Calculations on YScInN3 in Imm2 with PET-MAD-S 1.6+D3(BJ) (machine-learned potential) (remark: without LO-TO splitting) yield a top zone-centre optical mode of 544 cm-1.

Calculations on Al1 Co1 Cu1 Ni1 in I$\bar{4}$m2 with PBE yield a total magnetic moment per atom of 0.24 μ_B/atom.

Calculations on Br6 Cs2 Ge1 Sn1 in P4/m with MACE-MPA-0 (machine-learned potential) yield a polycrystalline shear modulus in the Voigt-Reuss-Hill approximation of 11.22 GPa, a VRH-averaged elastic modulus E of 28.53 GPa, an elastic stiffness constant C$_{11}$ of 34.75 GPa, an elastic stiffness constant C$_{12}$ of 18.38 GPa, an elastic stiffness constant C$_{13}$ of 8.96 GPa and an elastic stiffness constant C$_{33}$ of 45.01 GPa.

With PET-OMAD-S (machine-learned potential), we obtain for fluorite-type NiSi$_2$ (-2.4% biaxial strain in the (110) plane) a cell volume per atom of 12.8 Å^3/atom. Experimentally, unstrained NiSi2 (Fm-3m) has a volume of 13.17 Å³/atom (diffraction).

With PBE, we obtain for a 2D sheet of Mo1 S4 W1 (+2% uniaxial strain in its plane, at right angles to a shortest lattice vector, other dimensions held) an EA of 4.34 eV.

Calculations on Ga3 In1 Sb4 in I$\bar{4}$2m (I-42m order) with r2SCAN yield a configurational energy (P$\bar{4}$m2 ordering taken as zero) of -1.548 meV/atom.

With r2SCAN, we obtain for Al2 Mg1 O6 Zr1 in R32 a harmonic average of the effective mass of holes over crystal directions of 0.895 m₀.

With PBEsol, we obtain for hcp Re in P63/mmc (+1.6% uniaxial strain along [1-100]) a lowest zone-centre optic mode frequency (negative when imaginary) of 86.64 cm-1.

Calculations on Cd2 S1 Se1 in Cm with PBE yield a cell volume per atom of 27.9 Å^3/atom.

Calculations on Bi1 Cl1 Ga2 in P$\bar{6}$m2 with r2SCAN+rVV10 (remark: doubtful: it includes the strain energy of another functional's geometry) yield an E$_{form}$ of -0.21 eV atom⁻¹.

Calculations on rock salt SrS in Fm$\bar{3}$m (at 6 GPa) with r2SCAN yield an electron effective mass m* of 0.39 m₀.

With Stillinger-Weber (force field), we obtain for Zn4SSe2Te in Pmm2 (+2% uniaxial strain along [100]) a cell volume per atom of 23.8 Å^3/atom.

With PBEsol, we obtain for O2 Si1 in P6$_2$22 a ρ of 2.400 g/cm3, a nearest-neighbor distance averaged over all atoms of 1.617 Å, a cell parameter a of 5.086 Å, a c-axis length of 5.566 Å and a shortest interatomic distance involving Si of 1.617 Å. In experiments on it, the density is 2533 kg/m³ (β-quartz, high-temperature phase) and a = 5.01, c = 5.446 Å (β-quartz).

With GFN1-xTB (tight binding), we obtain for Ti7V in P-6m2 (+2% biaxial strain in the (0001) plane, other dimensions held) a strain energy per atom of 18.71 meV/atom and a mean in-plane stress (negative in compression) of 6.295 GPa.

With GW (G0W0@PBEsol), we obtain for Al1 O6 Pb2 Ta1 in P4/mmm a calculated direct band gap of 2.857 eV.

With PBE, we obtain for Bi1 Mn2 O6 Sb1 in R3 (spins alternating (0001) planes) a highest spin moment of any atom of 3.988 μB.

With PBE, we obtain for As2 Ga3 P1 in Cm (+2% uniaxial strain along [010], other dimensions held) (remark: without LO-TO splitting) a top zone-centre optical mode of 329 cm-1.

With r2SCAN, we obtain for Cr1 O3 V1 in R3c (+1.5% shear strain between [1-100] and [11-20]) a density of states N(E) averaged over approximately E$_F$ ± 0.2 eV of 0.276 states/eV per atom, a spin polarisation near the Fermi level of -100 % and a highest spin moment of any atom of 2.281 μB.

Calculations on lacunar spinel V4GaSe8 in F-43m with SCAN (remark: doubtful: it includes the strain energy of another functional's geometry) yield an E$_{form}$ of -0.87 eV atom⁻¹.

With vdW-DF-C09, we obtain for Cd1 Pb1 Se1 Te1 in P$\bar{6}$m2 an E$_{form}$ of -0.20 eV atom⁻¹.

With r2SCAN+D3(BJ), we obtain for Hf1 Se1 Te1 in P6$_3$mc a cell volume per atom of 28.0 Å^3/atom.

Calculations on Ge1 Si6 Sn1 in Pm (+1.5% uniaxial strain along [010]) with GW (G0W0@PBE) (remark: doubtful: the step to a band edge, which was taken from another method's bands, may not hold here) yield a calculated direct band gap of 0.751 eV.

Calculations on Al1 O3 Y1 in P3m1 with PBEsol yield an elastic stiffness constant C$_{13}$ of 64.74 GPa, an elastic stiffness constant C$_{33}$ of 77.64 GPa, an elastic stiffness constant C$_{44}$ of 56.11 GPa, a ν$_H$ of 0.348, a polycrystalline longitudinal elastic wave velocity v$_l$ of 5.654 km s⁻¹ and a transverse sound velocity v$_t$ of the polycrystalline aggregate of 2.729 km s⁻¹. Measurements on Al1 O3 Y1 (Pnma) find a longitudinal speed of sound of 8.13 km/s (at room temperature, from the elastic moduli and density). Measurements on Al1 O3 Y1 (perovskite structure, Pnma) find a transverse speed of sound of 4.57 km/s (polycrystal).

With PBEsol, we obtain for zinc blende InP in F$\bar{4}$3m (remark: without LO-TO splitting) a top zone-centre optical mode of 295 cm-1. As measured, it has a highest zone-centre phonon of 306.9 cm⁻¹ (zinc blende (B3), confocal micro-Raman).